Computed values

- Y2Co3Al (#194): r2SCAN volume per atom 16.8 Å³/atom
- BaCa2Ge4 (#71): r2SCAN volume per atom 26.1 Å³/atom
- Li2Ag4P6O18·2H2O (#2): r2SCAN volume per atom 12.0 Å³/atom; vs experiment: volume 11.97 Å³/atom (diffraction)
- Hf6IrBi2 (#189): r2SCAN volume per atom 21.9 Å³/atom
- YPd2GeSi (#107): r2SCAN volume per atom 17.5 Å³/atom
- Sr2BiAlTe5 (#36): r²SCAN+rVV10 volume per atom 33.6 Å³/atom
- Na3Ni2SnO6 (P-1): r²SCAN+U volume per atom 10.7 Å³/atom
- Ba2InSe4 (P-1): r²SCAN+rVV10 volume per atom 31.6 Å³/atom
- CrPd14As (#38): r2SCAN volume per atom 14.9 Å³/atom
- Zr7Bi4 (#12): r2SCAN volume per atom 24.3 Å³/atom
- La2CuAlS5 (#36): r2SCAN volume per atom 21.2 Å³/atom
- BaMg2Zn2 (#12): r2SCAN volume per atom 27.3 Å³/atom
- Ta3Se2 (#39): r²SCAN+rVV10 volume per atom 19.8 Å³/atom
- Ag2F5 (#15): r2SCAN volume per atom 14.4 Å³/atom; vs experiment: Ag2F5 (P-1): volume 13.96 Å³/atom (diffraction)
- B2 NpTe: r²SCAN+rVV10 volume per atom 28.0 Å³/atom
- KCaCuCl4 (#11): r²SCAN+rVV10 volume per atom 24.3 Å³/atom
- Au2HfGa (#139): r2SCAN volume per atom 17.9 Å³/atom
- Na3GaS3 (#14): r2SCAN volume per atom 22.2 Å³/atom; vs experiment: volume 22.40 Å³/atom (diffraction)
- Pt2InBi2 (#11): r2SCAN volume per atom 25.1 Å³/atom
- ordered Sr4.5Ca0.5Si3 (#87): r2SCAN volume per atom 31.9 Å³/atom
- RbCrAs2O7 (P-1): r²SCAN+U volume per atom 14.5 Å³/atom
- SrAu2BiSb (#11): r²SCAN+rVV10 volume per atom 26.3 Å³/atom
- Mg2In (#189): r2SCAN volume per atom 22.6 Å³/atom
- Rb3Sr2PuO6 (C2/m): r2SCAN volume per atom 18.6 Å³/atom
- Ho2Te3 (#70): r²SCAN+rVV10 volume per atom 33.8 Å³/atom
- NiPd2Cu3 (#2): r2SCAN volume per atom 12.6 Å³/atom
- Y2PdIn (#123): r2SCAN volume per atom 24.1 Å³/atom
- K2Ba2US6 (#12): r²SCAN+rVV10 volume per atom 32.0 Å³/atom
- LaO (#176): r²SCAN+rVV10 volume per atom 24.9 Å³/atom
- CaBi2PdO6 (R3): r2SCAN volume per atom 14.1 Å³/atom
- BiMgPuO6 (#163): r2SCAN volume per atom 13.7 Å³/atom
- ZrTi2In (P4/mmm): r2SCAN volume per atom 19.8 Å³/atom